| formula | symmetry | system | measured | method | lattice thermal conductivity at 300 K, averaged over x, y and z [W/(m K)] | phonon thermal conductivity κ_ph in the plane normal to c at 300 K [W/(m K)] | c-axis lattice thermal conductivity at 300 K [W/(m K)] | average lattice thermal conductivity of the isotopically pure crystal at 300 K [W/(m K)] |
|---|---|---|---|---|---|---|---|---|
| rhombohedral LaAlO3 | R-3c | +2.4% uniaxial strain along [1-100] | unstrained LaAlO3 (R-3c): thermal conductivity = 11.5 W/(m K) (295 K, dc heated bar), thermal conductivity = 9 W/(m K) (295 K) | PET-OMat-S (machine-learned potential) | 6.430 | 6.076 | 7.139 | 6.434 |